| Crystal | Symmetry | System | Functional | Remark | Result | measured |
|---|---|---|---|---|---|---|
| tetragonal Li1 Na2 S4 Ta1 | No. 111 | +2% uniaxial strain along [100] | TPSSh | - | calculated direct gap E_g,dir 4.147 eV | - |
| half-Heusler TiIrAs | - | at 8 GPa | DFT (LDA) | without LO-TO splitting | highest optical phonon frequency at Γ 280 cm-1 | - |
| orthorhombic Ag1 Ca1 | No. 63 | - | DFT (LDA) | - | min. optical phonon freq. at Γ (imag. as negative) 82.47 cm-1 | - |
| indium monotelluride-II | - | +3% shear strain between [001] and [110] | DFT (PBEsol) | without LO-TO splitting | highest optical phonon frequency at Γ 90 cm-1 | - |
| rhombohedral VTe2 (vanadium ditelluride) | No. 160 | on the lattice of TaTe2 | hybrid DFT (HSE06) | - | total magnetic moment per atom 0.34 μB/atom | - |
| triclinic Hg1 In2 Se1 Te3 | No. 1 | - | vdW-DF-cx | - | V/N 33.5 Å3/atom | - |
| HfPb2GeO8 | Cmm2 | - | DFT (PBEsol) | doubtful: the gap is so narrow that the bands may be inverted | hole conductivity effective mass (directional harmonic mean) 1.761 m0 | - |
| monoclinic Mo1 N3 Ti2 Zr6 | No. 12 | - | PBEsol+DMFT | - | largest long-lived d-shell local moment in the paramagnetic state 0.220 μ_B; highest instantaneous on-site magnetic moment of the d electrons 1.796 μ_B; quasiparticle mass enhancement 1.083 | - |
| tetragonal Cu1 Pd2 Sc1 | No. 139 | - | DFT (PBEsol) | - | single-crystal elastic constant C13 133.4 GPa; single-crystal elastic constant C33 196.2 GPa; single-crystal elastic constant C44 78.20 GPa; directionally averaged bare plasma frequency 4.952 eV; bare in-plane plasma frequency ω_p,ab 4.368 eV; direction-averaged ρλ 13.73 10⁻¹⁶ Ω m² | - |
| AgAlS2 | P3m1 | +0.75% biaxial strain in the (11-20) plane | DFT (LDA) | - | V/N 17.7 Å3/atom | unstrained AgAlS2 (P3m1): volume 18.14 Å³/atom (diffraction) |
| monoclinic Al2 Ga1 In1 Sb4 | No. 8 | - | MACE-MPA-0 (machine-learned potential) | - | V/N 31.3 Å3/atom | - |
| monoclinic Br4 K1 Na1 Tl2 | No. 10 | - | DFT (PBEsol) | - | effective mass of electrons 0.37 m0 | - |
| tetragonal ordered Rb2S0.5Se0.5 | No. 123 | -0.5% biaxial strain in the (001) plane | DFT (PBEsol) | - | static ε_r 6.2 | - |
| Ca2Sc2O5 | C2/m | - | DFT (r2SCAN) | doubtful | hole conductivity effective mass (directional harmonic mean) 1.447 m0 | - |
| orthorhombic C1 La1 Ni2 Sb1 | No. 63 | - | vdW-DF2 | - | calculated band gap 0.00 eV | - |
| orthorhombic Ag1 As1 Au1 O8 P1 Sr2 | No. 38 | - | PBEsol+D3(BJ) | - | calculated band gap 1.03 eV | - |